Compound & Space group & expt. & Functional & Result \\
\hline
FeBe2Si & Fm-3m & - & r²SCAN & enthalpy of formation 0.2 eV atom⁻¹ \\
tetragonal Mn4Ir2Pd5Cu & P4/mmm, tetragonal & - & r²SCAN & V/N 14 Å³ per atom \\
KBa4Bi3O & I4/mcm & - & HSE06 & calculated energy band gap 1.3 eV \\
monoclinic Cr2SnO5 & Cc, monoclinic & - & r2SCAN+U+rVV10 & total magnetic moment per atom 0.0 μB per atom \\
orthorhombic CuAlS2 & C222, orthorhombic & CuAlS2 (I-42d): density = 3.45 g/cm³ & r²SCAN & ρ 3.44 g/cm3; atomization energy per atom 4.20 eV atom⁻¹ \\
trigonal BaAlO2(O2) & P-3m1, trigonal & - & r²SCAN & V/N 12 Å³ per atom \\
triclinic MnPt2AsF3 & P-1, triclinic & - & r2SCAN+rVV10 & V/N 16 Å³ per atom \\
trigonal Y2PtGeRu2O12 & P312, trigonal & - & r2SCAN+rVV10 & ρ 6.43 g/cm3; decomposition energy (negative if stable) 34 meV per atom; atomization energy per atom 5.67 eV atom⁻¹ \\
trigonal MnNb2S4 & P-3m1, trigonal & - & r2SCAN+rVV10 & V/N 17 Å³ per atom \\
orthorhombic LuIrO4 & Pnma, orthorhombic & - & r²SCAN & total magnetic moment per atom 0.0 μB per atom \\
tetragonal Li2NiPt6Ga3 & I4/mmm, tetragonal & - & PBEsol & total magnetic moment per atom 0.0 μB per atom \\
triclinic WSb2Se5 & P-1, triclinic & - & r2SCAN+rVV10 & ρ 6.81 g/cm3; decomposition energy (negative if stable) 40 meV per atom; atomization energy per atom 3.81 eV atom⁻¹ \\
orthorhombic LaInGa2O6 & Pnma, orthorhombic & - & r²SCAN & ρ 6.71 g/cm3; decomposition energy (negative if stable) 70 meV per atom; atomization energy per atom 5.32 eV atom⁻¹ \\
monoclinic FeVO4 & Cc, monoclinic & - & r2SCAN+U & shear modulus of elasticity 61 GPa; Young's modulus (Y) 157 GPa \\
tetragonal Ba2YO4 & I4/mmm, tetragonal & - & r²SCAN & largest atom-resolved magnetic moment 0.34 μB; saturation magnetic polarisation J_s 0.09 T; absolute value of the spin polarization at E_F 30 %; energy of the lowest non-ferromagnetic order relative to the ferromagnetic state 6 meV per magnetic atom \\
(410)-oriented cubic IrSi surface & P213, cubic & - & r²SCAN & γ_surf 1.6 J m⁻² \\
triclinic Zn4CO & P1, triclinic & - & r²SCAN & calculated energy band gap 0.0 eV \\
cubic ZrCuIn & F-43m, cubic & - & r²SCAN & energy of the ZrBeSi-type phase relative to this phase 49 meV per atom \\
orthorhombic ZrTiCr2Mn2 & Imm2, orthorhombic & - & r²SCAN & bulk modulus 88 GPa \\
orthorhombic Sc4Si3 & Pnma, orthorhombic & - & r²SCAN & ρ 3.28 g/cm3; decomposition energy (negative if stable) 35 meV per atom; atomization energy per atom 5.10 eV atom⁻¹; electronic density of states at the Fermi level N(E_F) 0.83 per eV per atom \\
Ga2Ge3Bi5 & I4/mmm & - & r2SCAN+rVV10 & V/N 26 Å³ per atom \\
GaTa3N6 & C2 & - & r²SCAN & V/N 12 Å³ per atom \\
hexagonal K4(S2)(CO3) & P-6m2, hexagonal & - & r²SCAN & bulk modulus 22 GPa \\
rhombohedral P3O6F3 & R3m, rhombohedral & - & r2SCAN+rVV10 & V/N 14 Å³ per atom \\
rhombohedral Co5AsO8 & R-3m, rhombohedral & - & r2SCAN+U & V/N 10 Å³ per atom \\
ST12 Ge & - & Ge (diamond cubic, Fd-3m): highest zone-centre phonon = 300.5 cm⁻¹ (300 K, micro-Raman spectroscopy) & r2SCAN, harmonic & lowest zone-center optical phonon frequency from r2SCAN (imaginary modes shown as negative) 60 cm^-1; highest zone-centre mode frequency from r²SCAN, neglecting LO–TO splitting 285 cm^-1; minimum r2SCAN phonon frequency at cell-doubling zone-boundary points (negative if imaginary) 56 cm^-1; max. imag. phonon freq. (r2SCAN, listed as negative, 0 if none) 0 cm^-1; phonon cutoff frequency from r2SCAN 285 cm^-1; r2SCAN phonon frequency averaged over all modes 175 cm^-1 \\
monoclinic BiSc3Te6 & Pm, monoclinic & - & r2SCAN+rVV10 & V/N 32 Å³ per atom \\
trigonal Au4MoTe4 & P-3, trigonal & - & r2SCAN+rVV10 & calculated energy band gap 0.0 eV \\
trigonal Sc4B3Bi & P3m1, trigonal & - & r²SCAN & ρ 4.94 g/cm3; decomposition energy (negative if stable) 344 meV per atom; atomization energy per atom 5.03 eV atom⁻¹; electronic density of states at the Fermi level N(E_F) 0.37 per eV per atom \\
tetragonal Ti5V2N8 & I4/mmm, tetragonal & - & r²SCAN & largest atom-resolved magnetic moment 1.20 μB; saturation magnetic polarisation J_s 0.00 T; absolute value of the spin polarization at E_F 0.00 %; energy of the lowest non-ferromagnetic order relative to the ferromagnetic state -149 meV per magnetic atom \\
rhombohedral NdHfAl2 & R3m, rhombohedral & - & r²SCAN & ρ 7.29 g/cm3; decomposition energy (negative if stable) 107 meV per atom; electronic density of states at the Fermi level N(E_F) 0.53 per eV per atom \\
orthorhombic Sc2GeS5 & Imm2, orthorhombic & - & r2SCAN+rVV10 & calculated direct band gap 1.62 eV \\